Compound	Space group	Functional	Volume per atom [Å³ per atom]	experimental value
Y₈IrZn₂	C2/m	GGA-PBEsol	25.5	-
PbSn₂S₂Se	Cmc2₁	GGA-PBEsol	26.0	-
InAl₈	I4/mmm	PET-OMat-S (machine-learned potential)	17.7	-
HfZr2N	R-3m	GGA-PBEsol	17.3	-
TaNbSbO₇F	Amm2	DFT-LDA	11.9	-
YAgPb₂S₄	P2/m	GGA-PBEsol	23.0	-
Mg₂Sc₂RhAg₃	I4/mmm	r²SCAN	18.1	-
hafnium tritelluride	P2₁/m	rev-vdW-DF2	29.9	-
La₃FeAu	C2/m	MACE-MPA-0 (machine-learned potential)	28.6	-
NbV3O10	P1	GGA-PBEsol	10.7	-
MgAlInSnO₆	R3	OFR2	10.9	-
MgYCu4	F-43m	GGA-PBEsol	15.1	-
VW₄Si₃	I4/mcm	MACE-MPA-0 (machine-learned potential)	14.0	-
PtSnWS₆	C2	rev-vdW-DF2	21.3	-
AgBC₄P₂N₂	Cmm2	PET-MAD-S 1.6 (machine-learned potential)	22.5	-
Cu₃O	P-31m	HSE	11.0	-
V₄MoSn	Amm2	r²SCAN	14.8	-
Cs₂MgPbAs₂	P-4m2	GGA-PBEsol	33.8	-
SrCaAu3Ag	C2	PET-OMat-S (machine-learned potential)	24.8	-
molybdenum(VI) nitride trichloride	P-1	r2SCAN+rVV10	24.5	volume = 24.49 Å³/atom (diffraction)
Fe5Ir	P4/mmm	r²SCAN	12.4	-
FeMn₂CoNi₈	P-31m	r²SCAN	11.2	-
GaInSe₃	Cmc2₁	HSE06+D3	25.9	-
NiAs-type vanadium(II) sulfide	P6₃/mmc	GGA-PBEsol	12.9	volume = 14.21 Å³/atom (diffraction)
ordered Sr₀.₂Ca₀.₈S	C2/m	GGA-PBEsol	23.2	-
EuMg₂SiGe	Cmcm	PET-OMat-S (machine-learned potential)	22.2	-
BaSn₂Te₃	C2/m	PET-MAD-S 1.6 (machine-learned potential)	36.2	-
PtIn₂	Fm-3m	PET-OMat-S (machine-learned potential)	22.5	volume = 21.37 Å³/atom (diffraction)
K2Al2As2O	P-1	SevenNet-0+D3(BJ) (machine-learned potential)	22.5	-
Al₃Ga₃PAs₅	R3	PET-OMat-S (machine-learned potential)	23.2	-
ordered Ta₀.₂₅Nb₀.₇₅W	I4mm	MS0	16.5	-
BaYTeSeH	Pmmm	PET-OMAD-S (machine-learned potential)	28.1	-